Simulation summary

- hexagonal La2VMoN4 (#187), ε_biax = +1% in the (0001) plane: DFT-PBE volume 12.7 Å³ per atom
- hexagonal CdS (#186), constrained to the CdSe lattice: HSE06@PBE calculated smallest direct gap 1.753 eV; vs measured: unstrained CdS (P63mc): band gap = 2.4 eV (295 K)
- HfSnO4 (P21/m): DFT (r2SCAN) average electron effective mass 0.45 m_e
- tetragonal Pb2HfSnO6 (#107), constrained to the Pb2HfTiO6 lattice: DFT (r2SCAN) calculated smallest direct gap 3.314 eV
- ZrSnSe4 (P2/m), at 4 GPa: PBE+D3(BJ) unit-cell edge length a 5.695 Å, cell parameter along the b axis 3.706 Å, lattice parameter c 6.570 Å, mass density 6.300 g/cm³, nearest-neighbor distance averaged over all atoms 2.669 Å, ⟨dNN⟩ (Zr site, 6-fold coordination) 2.671 Å
- TaS2, sheet, -2% biaxial strain in its plane: PET-OMat-S (machine-learned potential) strain energy 12.52 meV per atom, average in-plane stress σ2D (+ tensile, − compressive) -3.458 N/m
- monoclinic MgZnO2 (#8), -1.2% uniaxial deformation along [010]: DFT-PBEsol volume 11.8 Å³ per atom
- LiNbO3-type MnTiO3: PBE+U magnetic moment per atom 0.00 μ_B/atom
- tetragonal Al2PSb (#115), +1.2% uniaxial deformation along [100]: PBE+D3 (remark: without LO-TO splitting) highest Γ-point phonon frequency 380 cm-1
- cubic perovskite CsMgF3: DFT-PBEsol frequency of the lowest Γ-point optical mode (negative values denote imaginary frequencies) 151.6 cm-1, average ε∞ 2.492, orientationally averaged refractive index in the long-wavelength limit 1.579, optical birefringence (extraordinary minus ordinary) 0.000
- 2H-WSe2 (P63/mmc): rev-vdW-DF2 elastic tensor component C33 49.85 GPa, elastic tensor component C44 17.14 GPa, Voigt-Reuss-Hill Poisson ratio ν_VRH 0.201; vs measured: WSe2 (2H, P63/mmc): C33 = 52.1 GPa (few layers, 300 K, Raman spectroscopy with linear chain analysis), C44 = 18.6 GPa (few layers, 300 K, Raman spectroscopy with linear chain analysis)
- InP, -1% uniaxial deformation along [110]: DFT-PBEsol strain energy 0.719 meV per atom, applied uniaxial stress (σ > 0 for tension) -0.893 GPa